First-principles data

Crystal & Symmetry & Theory & Average volume per atom [A^3/atom] & lab value \\
\hline
Sr$_{2}$HfGeO$_{6}$ & I4/m & r²SCAN & 12.3 & - \\
MgW$_{2}$N$_{4}$ & R$\bar{3}$m & r²SCAN+rVV10 & 10.5 & - \\
Zr$_{12}$Co$_{15}$Al$_{32}$ & P4/mmm & GGA-PBEsol & 14.5 & - \\
GeTa$_{2}$O$_{6}$ & Cc & r²SCAN+rVV10 & 12.7 & - \\
YPa$_{3}$V$_{4}$WSi$_{3}$O$_{28}$ & P1 & r²SCAN+U & 18.6 & - \\
Mn$_{2}$WSi & Fm$\bar{3}$m & r²SCAN+rVV10 & 11.8 & - \\
stannite Cu$_{2}$CdSnS$_{4}$ & I$\bar{4}$2m & r²SCAN+rVV10 & 20.9 & - \\
KSr$_{2}$ScCu$_{2}$Zn$_{2}$ & P$\bar{6}$m2 & r²SCAN+rVV10 & 30.5 & - \\
Zr$_{3}$AsN$_{3}$ & P6$_{3}$/mcm & r²SCAN & 16.3 & - \\
CsLa$_{7}$As$_{4}$Te$_{2}$Se & I$\bar{4}$m2 & r²SCAN+rVV10 & 33.2 & - \\
CaMgC$_{3}$ & P2$_{1}$/m & r²SCAN+rVV10 & 12.7 & - \\
B2SeS & P2/m & HSE06+D3 & 14.3 & - \\
TiGeTe4 & Cmc21 & r²SCAN+rVV10 & 28.4 & - \\
GeB$_{39}$P$_{40}$ & P$\bar{4}$ & r²SCAN+rVV10 & 11.8 & - \\
Cu$_{16}$Mg$_{8}$GeSi$_{8}$Se$_{23}$S$_{8}$ & Cm & r²SCANh & 21.1 & - \\
CsZrTe$_{2}$ & R$\bar{3}$m & r²SCAN+rVV10 & 34.2 & - \\
Fe2Cr3O12 & R-3 & r²SCAN+U & 15.1 & - \\
Ba$_{2}$CaB$_{2}$N$_{4}$ & R$\bar{3}$m & HSE & 17.0 & - \\
LaNb7O19 & P-6c2 & r²SCAN & 12.6 & LaNb7O19 (P321): volume = 12.58 Å³/atom (diffraction) \\
Pd2Pt2Cu & P-3m1 & r²SCAN & 14.5 & - \\
Sm$_{2}$GeSi & Amm2 & r²SCAN & 23.7 & - \\
MnV$_{2}$O$_{7}$ & C2/c & r²SCAN+U & 10.0 & - \\
Co6O7 & C2/m & r²SCAN+U+rVV10 & 10.2 & - \\
Nb$_{4}$N$_{5}$ & I$\bar{4}$m2 & r²SCAN & 10.5 & Nb4N5 (I4/m): volume = 11.28 Å³/atom (diffraction) \\